Ni3Pd3FeMn (P-4m2, no. 115)
functional: WC
remark: doubtful: it includes the strain energy of another functional's geometry
formation energy from the elements: -0.06 eV per atom

GeSi9 (I-4, no. 82)
functional: GGA-PBE
remark: doubtful: it includes the strain energy of another functional's geometry
formation energy from the elements: 0.02 eV per atom

TiZrHfN3 (P3m1, no. 156)
functional: GGA-PBE
remark: doubtful: it includes the strain energy of another functional's geometry
formation energy from the elements: -1.91 eV per atom

AuAsP2S7 (C2, no. 5)
functional: GGA-PBEsol
formation energy from the elements: -0.06 eV per atom

TiBaO3 (Amm2, no. 38)
functional: MACE-MPA-0+D3(BJ) (machine-learned potential)
formation energy from the elements: -3.32 eV per atom
experimental value: TiBaO3 (P4mm): formation enthalpy -1660 kJ/mol, or -3.441 eV/atom (298 K, Barin's thermochemical tables)

AlAuCl4 (R-3m, no. 166)
functional: r2SCAN+D3(BJ)-ATM+SOC
remark: doubtful: it includes the strain energy of another functional's geometry
formation energy from the elements: -0.63 eV per atom

ZnSiS3, two-dimensional (2D) nanosheet
functional: DFT-LDA
formation energy from the elements: -0.55 eV per atom

Sn2Ge5Si5 (Pm, no. 6)
functional: MACE-MPA-0 (machine-learned potential)
formation energy from the elements: 0.08 eV per atom

VHf2NbO8 (I-4)
functional: TPSS
remark: doubtful: it includes the strain energy of another functional's geometry
formation energy from the elements: -2.96 eV per atom

Ge3Sn (P-3m1)
functional: DFT-LDA
formation energy from the elements: 0.05 eV per atom

In4O4SeS (P-6m2, no. 187)
functional: SevenNet-0 (machine-learned potential)
formation energy from the elements: -1.19 eV per atom

TiHfSiGe (Pmm2, no. 25)
functional: GGA-PBEsol
remark: doubtful: it includes the strain energy of another functional's geometry
formation energy from the elements: -0.52 eV per atom

Cu2Mg5O7 (I4/mmm, no. 139)
functional: SevenNet-0 (machine-learned potential)
formation energy from the elements: -2.06 eV per atom

beta-TaNO (P21/c)
functional: GGA-PBE
formation energy from the elements: -1.93 eV per atom

SnKF3 (Pm-3m, no. 221)
functional: SevenNet-l3i5 (machine-learned potential)
formation energy from the elements: -2.47 eV per atom

VSSe (P3m1)
functional: r2SCAN meta-GGA
remark: doubtful: it includes the strain energy of another functional's geometry
formation energy from the elements: -0.90 eV per atom

SnCSi6 (R3m, no. 160)
functional: PET-OMat-S (machine-learned potential)
formation energy from the elements: 0.26 eV per atom

NbHf4N5 (R-3m, no. 166)
functional: PET-OMAD-S (machine-learned potential)
formation energy from the elements: -1.79 eV per atom

Co2RhTa (P4/mmm, no. 123)
functional: r2SCAN meta-GGA
remark: doubtful: it includes the strain energy of another functional's geometry
formation energy from the elements: -0.23 eV per atom

Sn3HfO6 (P4/mmm, no. 123)
functional: SevenNet-0 (machine-learned potential)
formation energy from the elements: -1.89 eV per atom

MnLu4Ge8 (Pmm2, no. 25)
functional: GGA-PBE
formation energy from the elements: -0.50 eV per atom

Ni2PdCo2Fe5 (P4/mmm, no. 123)
functional: PET-OMat-S (machine-learned potential)
formation energy from the elements: 0.01 eV per atom

V2Ti4ZrN7 (R3m, no. 160)
functional: rVV10
remark: doubtful: it includes the strain energy of another functional's geometry
formation energy from the elements: -1.52 eV per atom

Al3InO6 (Cm, no. 8)
functional: GGA-PBE
formation energy from the elements: -2.52 eV per atom

MnFeB8 (P2/m, no. 10)
functional: SevenNet-l3i5 (machine-learned potential)
formation energy from the elements: -0.26 eV per atom

Hf2ZrN4 (Pm, no. 6)
functional: GGA-PBE
formation energy from the elements: -1.47 eV per atom

AlCo2LiO4 (C2/m, no. 12)
functional: GGA-PBEsol
formation energy from the elements: -1.64 eV per atom

HfAl2MgO6 (R32, no. 155)
functional: DFT-LDA
formation energy from the elements: -3.34 eV per atom

ZnLi2GeO4 (C2/m, no. 12)
functional: PBEsol+D3(BJ)
formation energy from the elements: -1.91 eV per atom

Zr2ScNaO6 (Pmm2, no. 25)
functional: SevenNet-l3i5 (machine-learned potential)
formation energy from the elements: -2.94 eV per atom

ZnMnTe2 (R3m, no. 160)
functional: DFT-LDA
remark: not the ground state
formation energy from the elements: 0.00 eV per atom

Zr2S3Se (P3m1, no. 156)
functional: GGA-PBE
remark: doubtful: it includes the strain energy of another functional's geometry
formation energy from the elements: -1.56 eV per atom